First-principles data

PBE+D3(BJ) gives a sheet of SbVC2 [R3m] (1 layer) (remark: doubtful) an E_vac − E_VBM of 5.87 eV. hybrid DFT (HSE06) predicts that a (100) slab of Ga3As2Sb [I-4m2] (8.4 Å thick layer) has an E_vac − E_CBM of 3.74 eV. PBE0@PBE gives MoSeTe [P63mc] a calculated band-gap energy of 1.55 eV. r2SCAN+rVV10 predicts that a 2D slab of HfSSe [P3m1] (2 ML) (remark: doubtful) has an E_vac − E_VBM of 5.97 eV. DFT-PBE gives a neutral vacant arsenic site (Va_As) in ordered Al0.25In0.25Ga0.5P0.75As0.25 [Pm] (periodic cell with 32 atoms) (remark: doubtful) a total spin moment per cell of 0.225 μB and a max. atomic spin moment m_s of 0.022 μB. DFT-PBEsol predicts that Ta2HfC3 [C2/m] has a D(E) averaged from about 0.4 eV below to about 0.4 eV above E_F of 0.274 states/eV per atom. DFT-PBEsol gives a neutral vacant arsenic site (Va_As) in ordered Ga0.5Al0.5P0.75As0.25 [Amm2] (periodic cell with 32 atoms) a mean outward relaxation of the nearest neighbours around the defect of -0.293 Å and a maximum host-atom displacement Δr_max of 0.304 Å. DFT-PBE predicts that PbAgPt [Imma] has a D(E) averaged from about 0.4 eV below to about 0.4 eV above E_F of 0.555 states/eV per atom. SCAN predicts that Fe2CoNiB2 [Cm] has a magnetic moment per atom of 1.08 μ_B/atom. DFT-PBE predicts that a (100) slab of NiTiSi2 [Pmn21] (5.7 Å thick layer) has a workfunction of 4.39 eV. PBE+D3(BJ) predicts that a phosphorus-on-sulfur substitution (P_S) in 1T-tantalum disulfide (1 in every 18 substituted) has a cell parameter a of 3.334 Å, a c of 5.734 Å, an average distance from the dopant site to its 3 nearest neighbors of 2.469 Å and a ΔV/V (per-atom volumes) of -0.385 %. EAM (force field) predicts that AlCuAg [P3m1] has an elastic tensor component C44 of 32.80 GPa, a Poisson's ratio (Voigt–Reuss–Hill average) of 0.360, a polycrystalline longitudinal sound velocity of 4.874 km s⁻¹, a speed of sound (shear waves, polycrystal) of 2.282 km s⁻¹ and a θ_D^el of 307.6 K. DFT-PBE gives a neutral Zn vacancy (site 2 of 2) in Zn2GaAl3O8 [Cm] (28-atom cell) a total spin moment per cell of 2 μB and a max. atomic spin moment m_s of 0.286 μB. DFT-PBE predicts that the (100) surface of PdNiGe [P4/nmm] (3.6 Å film) has a workfunction of 4.72 eV. DFT-PBEsol gives a (100) slab of ordered Ni2Ge0.5Si0.5 [Pmn21] (5.6 Å thick layer) an avg. NN distance r_NN of 2.313 Å, a film thickness measured between the outermost atomic centers of 4.112 Å and a min. internuclear distance of 2.244 Å. vdW-DF gives a (100) slab of VTaO4 [Cmmm] (9.8 Å thick layer) a D(E) averaged from about 0.2 eV below to about 0.2 eV above E_F of 0.396 states/eV per atom, an electron spin polarization in an energy window around E_F of 61.25 % and a max. atomic spin moment m_s of 2.145 μB. DFT-PBEsol gives a (110) slab of antifluorite potassium hexachloroplatinate(IV) (13.7 Å thick layer) an E_vac − E_CBM of 5.17 eV. PET-OMAD-S (machine-learned potential) predicts that ordered MgSn0.5Si0.5N2 [Pm] has an average volume per atom of 12.4 Å³ per atom. DFT-PBEsol predicts that a (110) slab of CsCl-type FeAl (6.0 Å thick layer) has a magnetic moment per atom of 0.79 μ_B/atom. MACE-MPA-0 (machine-learned potential) gives Li2Al2Se3S [Pm] an average volume per atom of 22.9 Å³ per atom. PET-MAD-S 1.6+D3(BJ) (machine-learned potential) gives sodium hydride (NaH) [Fm-3m] an average volume per atom of 13.1 Å³ per atom. As measured, NaH (Fm-3m) has a volume of 14.53 Å³/atom (diffraction). PW91 gives a (010) slab of ordered Mg0.5Zn0.5O [Pmc21] (17.0 Å thick layer) (remark: doubtful: it includes the strain energy of another functional's geometry) a surface energy per unit area of 0.93 J m-2. PBE+D4 predicts that the (110) surface of zinc-blende ZnSe [F-43m] (8.0 Å film) has a calculated E_g (direct) of 1.967 eV. Experimentally, bulk ZnSe (F-43m) has a band gap of 2.67 eV (300 K, direct). SevenNet-0+D3(BJ) (machine-learned potential) gives a bromine-on-selenium substitution (Br_Se) (site 3 of 4) in ordered GaTe0.5Se0.5 [P3m1] (1 in every 12 substituted) a substitutional energy of -0.26 eV.